First-principles data

We ran DFT (PBEsol) on neutral antisite zirconium on the tungsten sublattice in WZrC2 (R-3m) (28-atom cell) and found that its density of electronic states g(E) within roughly 0.4 eV on either side of the Fermi level is 0.303 states/eV per atom. When the neutral platinum vacancy (site 1 of 3) in PtPdGe (P1) (27-atom cell, from the pure elements) is calculated with r2SCAN meta-GGA (remark: doubtful: it includes the strain energy of another functional's geometry), the formation energy is 0.54 eV. We ran DFT-LDA on romarchite (SnO) and found that its V/N is 16.7 A^3/atom. When it is measured, the volume is 18.13 Å³/atom (296 K, diffraction). When Sn2HfGeO8 (Imm2) is calculated with r2SCAN meta-GGA, the unit-cell edge length a is 6.633 Å, the unit-cell parameter b is 6.662 Å and the c-axis length is 6.258 Å. We ran r2SCAN meta-GGA on the zinc-blende GaAs(1 1 0) surface (16.3 Å film) and found that its ionization energy is 5.19 eV. In experiments on it, the ionisation energy is 5.4 eV (single crystal, (110) face, cleaved surface, photoelectric yield spectra). When the chalcopyrite InCuSe2(1 1 0) surface (I-42d) (8.2 Å film) is calculated with DFT (PBE), the ionization energy is 4.99 eV. In the lab, InCuSe2 (I-42d) shows an ionisation energy of 5.65 eV (single crystal, (011) face, photoelectron spectroscopy). We ran revPBE+D3(BJ) on an atomically thin sheet of BiSb5Se3Te6 (Cm) (1 layer) and found that its conduction band minimum below the vacuum level is 4.14 eV. When V2BiLuO8 (I-4) is calculated with DFT (PBEsol), the mixing enthalpy with respect to I41/a LuVO4 and I41/a BiVO4 is 7.149 meV atom⁻¹. We ran vdW-DF-C09 on lithium substituting for magnesium in orthorhombic MgSiN2 (Pna21) (1 in 8) (remark: doubtful: it includes the strain energy of another functional's geometry) and found that its substitution energy E_sub is 2.47 eV. We ran DFT (PBEsol) on the delafossite RhCuO2(11-20) surface (R-3m) (7.7 Å film) and found that its WF is 4.60 eV. We ran DFT (PBEsol) on the AlZnScO4(11-20) surface (R3m) (6.4 Å film) and found that its ionization energy is 6.13 eV. When Zn4S3Se (P3m1) is calculated with PBE+D3, the theoretical VBM–CBM gap is 1.80 eV. We ran HSE06@PBE on anatase HfO2 and found that its theoretical VBM–CBM gap is 6.29 eV. In experiments on HfO2 (monoclinic, P21/c), the band gap is 5.7 eV. When the CaSrSi(0 1 0) surface (Pnma) (9.8 Å film) is calculated with HSE06@PBE, the theoretical VBM–CBM gap is 0.69 eV. When the ZrHfO4(1 0 0) surface (P21) (10.1 Å film) is calculated with DFT (PBE), the theoretical VBM–CBM gap is 3.41 eV. We ran r2SCAN meta-GGA on boron substituting for nitrogen (next to 4 Nb and 2 Ta) in NbTaN2 (Imm2) (12.5% B) (remark: doubtful) and found that its density of electronic states g(E) within roughly 0.4 eV on either side of the Fermi level is 0.335 states/eV per atom. When AlGaIn2S6 (R3) is calculated with MACE-MPA-0 (machine-learned potential), the V/N is 20.4 A^3/atom. We ran DFT (PBEsol) on the Pd2ThSi2(1 0 0) surface (I4/mmm) (8.4 Å film) and found that its surface formation energy is 1.86 J/m². When the (010) surface of TiTa (Cmmm) (9.3 Å film) is calculated with vdW-DF-cx (remark: doubtful: it includes the strain energy of another functional's geometry), the surface formation energy is 2.42 J/m². We ran WC on Nb3TaGe2Se2 (C2) and found that its V/N is 17.6 A^3/atom. When AlZr2P (Pmn21) is calculated with r2SCAN meta-GGA (remark: doubtful: it includes the strain energy of another functional's geometry), the heat of formation is -0.97 eV per atom. When the (010) surface of GaAl2As3 (Imm2) (12.1 Å film) is calculated with DFT (PBEsol), the surface formation energy is 0.83 J/m². We ran PBE+D3 on the (110) surface of NaLaO2 (I41/amd) (5.1 Å film) and found that its ionization energy is 2.91 eV. We ran PET-OMat-S (machine-learned potential) on Sc7La (P-6m2) (remark: doubtful: the cell and its end members may not have kept one structure) and found that its ΔH_mix from the P63/mmc end members Sc and La is 39.65 meV atom⁻¹.